Simulation summary

compound & space group & functional & result & experiment \\
\hline
CdPt$_{2}$Ca$_{2}$ (001) & Immm & r²SCAN & γ$_{surf}$ 0.89 J/m^2 & - \\
PrMg2 & Fd-3m & r²SCAN & E$_{form}$ -0.14 eV atom⁻¹ & - \\
NiGdAs & P-6m2 & r²SCAN & degree of elongation of the equilibrium particle shape 1; particle flatness (Wulff model) 1.11; ⟨γ⟩_Wulff 1.29 J/m^2; formation energy of a 5 nm nanoparticle -0.938 eV atom⁻¹; equilibrium crystal shape (ECS) sphericity Ψ 0.92; area fraction of {0001} facets in the Wulff shape 0.0 % & - \\
KLi5O3 & P4/nmm & r²SCAN & calculated electronic band gap 3.33 eV & - \\
AgH (silver hydride) & F-43m & r2SCAN+rVV10 & ρ 8.10 g/cc; cohesive energy of the solid 2.55 eV atom⁻¹ & - \\
B2 ScAg & Pm-3m & GGA-PBE & E$_{form}$ -0.29 eV atom⁻¹ & formation enthalpy = -52.5 kJ/mol \\
layer of silicon 40 nm thick, doped with 6×10²⁰ cm⁻³ phosphorus on a substrate with 1×10¹⁸ cm⁻³ boron and annealed at 1150 °C for 0.001 s & - & PBEsol & R_□ 130 Ω/sq; active doping level at the surface 31.9 10¹⁹ cm⁻³ & - \\
LiLa2Os & Fm-3m & r2SCAN+rVV10 & ρ 8.37 g/cc; ΔE vs. competing phases 93 meV/atom; cohesive energy of the solid 4.69 eV atom⁻¹; density of states at the Fermi level 0.59 per eV per atom & - \\